First-principles data

compound & space group & system & theory & remark & result & experimental value \\
\hline
Pt2 S2 Te4 Zr1 & P3m1, trigonal & +0.75% biaxial strain in the (0001) plane & optB88-vdW & - & density of states within about 0.2 eV of the Fermi level 0.459 states/eV per atom; energy relative to the unstrained cell 1.119 meV/atom; mean in-plane stress, positive in tension 0.847 GPa & - \\
Al3 P2 Sb1 & P$\bar{4}$m2, tetragonal & - & r2SCAN & without LO-TO splitting & top optical phonon 446 cm⁻¹ & - \\
Bi1 Co1 S1 & Pmn2$_{1}$, orthorhombic & +1.5% biaxial strain in the (010) plane & SevenNet-l3i5 (machine-learned potential) & - & lowest optical phonon at the zone centre (negative if imaginary) 60.36 cm⁻¹ & - \\
F6 Rh1 Sb1 & R$\bar{3}$, rhombohedral & - & SevenNet-0 (machine-learned potential) & - & volume 14.9 Å³ per atom & - \\
Cu1 La1 N1 & P4/nmm, tetragonal & - & PET-MAD-S 1.6 (machine-learned potential) & without LO-TO splitting & top optical phonon 426 cm⁻¹ & - \\
aluminium arsenate & Cmcm, orthorhombic & on the lattice of AlPO4 & HSE06 & - & computed smallest direct gap 5.519 eV & - \\
Mg4 S2 Se1 Te1 & Amm2, orthorhombic & - & PET-OMat-S+D3(BJ) (machine-learned potential) & - & shear modulus (Hill average) 13.76 GPa; Young's modulus (Hill average) 37.81 GPa; Poisson's ratio (Hill average) 0.374; longitudinal speed of sound in a polycrystal 4.787 km/s; transverse speed of sound in a polycrystal 2.145 km/s; elastic Debye temperature 244.6 K & - \\
L12 Pt$_{3}$Sn & Pm$\bar{3}$m, cubic & -1% biaxial strain in the (001) plane & MS0 & - & volume 15.6 Å³ per atom & unstrained Pt3Sn (Pm-3m): volume 16.00 Å³/atom (diffraction) \\
N2 O1 Ti2 & Cmc2$_{1}$, orthorhombic & - & AM05 & - & mean electronic relative permittivity 6.053; long-wavelength refractive index (mean over directions) 2.460 & - \\
Cu1 O8 W2 Y1 & P$\bar{1}$, triclinic & - & r2SCAN & - & energy of formation -2.46 eV per atom & - \\
ScLiO2 & R-3m & - & PBEsol & - & energy of formation -2.92 eV per atom & - \\
C1 Mo1 Nb1 Ru1 & P$\bar{6}$m2, hexagonal & - & SCAN+rVV10 & - & density of states within about 0.2 eV of the Fermi level 0.555 states/eV per atom & - \\